monoclinic B$_{5}$BaKO$_{9}$ (space group P2$_{1}$/c) by revPBE → average volume per atom 13.6 Å³/atom; vs lab value: volume 12.29 Å³/atom (296 K, diffraction)
tetragonal CeC2 (space group I4/mmm) by vdW-DF2 → average volume per atom 17.0 Å³/atom; vs lab value: volume 16.21 Å³/atom (diffraction)
trippkeite (copper(II) metaarsenite) by revTPSS → average volume per atom 15.3 Å³/atom; vs lab value: volume 14.69 Å³/atom (diffraction)
sulvanite-type copper niobium selenide by BLYP → average volume per atom 25.5 Å³/atom
triclinic Al$_{4}$B$_{14}$Ba$_{6}$O$_{33}$ (space group P-1) by r²SCAN0 → average volume per atom 12.4 Å³/atom; vs lab value: volume 12.44 Å³/atom (290 K, diffraction)
cubic Sr$_{2}$AlNbO$_{6}$ (strontium aluminum niobate) (space group Fm-3m) by HSE06+D3 → average volume per atom 11.4 Å³/atom
baryte (barium sulphate) by SCAN → average volume per atom 14.4 Å³/atom; vs lab value: volume 14.44 Å³/atom (293 K, diffraction)
Ce3Pd3Bi4 (space group I-43d) by vdW-DF-cx → average volume per atom 24.4 Å³/atom
monoclinic ZrCl$_{4}$ (zirconium(IV) chloride) (space group P2/c) by r²SCAN0 → average volume per atom 29.6 Å³/atom; vs lab value: volume 27.82 Å³/atom (diffraction)
rock-salt rubidium bromide by r2SCAN → average volume per atom 41.8 Å³/atom; vs lab value: volume 40.65 Å³/atom (diffraction)
alpha-lanthanum(III) sulfide by MS2 → average volume per atom 24.9 Å³/atom; vs lab value: volume 25.78 Å³/atom (diffraction)
galaxite (manganese aluminum oxide) by rev-vdW-DF2 → average volume per atom 10.0 Å³/atom
orthorhombic GdPd (space group Cmcm) by PBEsol → average volume per atom 22.0 Å³/atom; vs lab value: volume 22.41 Å³/atom (diffraction)
orthorhombic Cs$_{2}$Ge$_{3}$MgSe$_{8}$ (space group P2$_{1}$2$_{1}$2$_{1}$) by HSEsol → average volume per atom 31.5 Å³/atom; vs lab value: volume 30.95 Å³/atom (293 K, diffraction)
hexagonal Pb$_{3}$Y$_{5}$ (space group P6$_{3}$/mcm) by vdW-DF-cx → average volume per atom 28.5 Å³/atom
B19 PdTi (space group Pmma) by PBE → average volume per atom 15.7 Å³/atom; vs lab value: PdTi (Pm-3m): volume 16.08 Å³/atom (diffraction)
monoclinic I$_{6}$Pb$_{5}$S$_{2}$ (space group C2/m) by LDA → average volume per atom 33.3 Å³/atom; vs lab value: volume 35.26 Å³/atom (diffraction)
rock-salt thorium monosulphide by MS2 → average volume per atom 22.9 Å³/atom; vs lab value: volume 22.80 Å³/atom (diffraction)
akimotoite (MgSiO3) (space group R-3) by r2SCAN → average volume per atom 8.7 Å³/atom; vs lab value: volume 8.75 Å³/atom (diffraction)
klockmannite copper monoselenide by PBEsol → average volume per atom 19.4 Å³/atom; vs lab value: volume 19.31 Å³/atom (diffraction)
rhombohedral LN (space group R3c) by RPBE → average volume per atom 11.3 Å³/atom; vs lab value: volume 10.62 Å³/atom (293 K, diffraction)
α-iron tetraphosphide by MS2 → average volume per atom 14.4 Å³/atom; vs lab value: FeP4 (C2221): volume 14.13 Å³/atom (diffraction)
B2 ZrCo (space group Pm-3m) by PBEsol → average volume per atom 15.5 Å³/atom; vs lab value: volume 16.09 Å³/atom (diffraction)
FeSiO3 (space group Pbca) by r²SCAN+rVV10 → average volume per atom 10.8 Å³/atom; vs lab value: volume 10.94 Å³/atom (diffraction)
phenakite (beryllium orthosilicate) by vdW-DF2 → average volume per atom 9.2 Å³/atom; vs lab value: volume 8.85 Å³/atom (diffraction)
alpha-cobalt diiodide (space group P-3m1) by PBE0 → average volume per atom 35.3 Å³/atom
monoclinic Ni$_{3}$Sn$_{4}$ (space group C2/m) by vdW-DF-cx → average volume per atom 17.6 Å³/atom; vs lab value: volume 17.86 Å³/atom (diffraction)
NdAlO3 (space group R-3c) by r2SCAN → average volume per atom 10.6 Å³/atom; vs lab value: volume 10.69 Å³/atom (diffraction)
monoclinic BiGeRbS$_{4}$ (space group P2$_{1}$/c) by PBE0 → average volume per atom 29.1 Å³/atom; vs lab value: volume 27.41 Å³/atom (153 K, diffraction)
cubic Ta (tantalum metal) (space group Im-3m) by vdW-DF2 → average volume per atom 19.3 Å³/atom; vs lab value: volume 18.06 Å³/atom (diffraction)
chalcopyrite silver aluminum disulfide by PBE → average volume per atom 21.7 Å³/atom; vs lab value: volume 20.80 Å³/atom (diffraction)
monoclinic CdGe$_{2}$Na$_{2}$S$_{6}$ (space group Cc) by PBE → average volume per atom 25.4 Å³/atom; vs lab value: volume 23.99 Å³/atom (296 K, diffraction)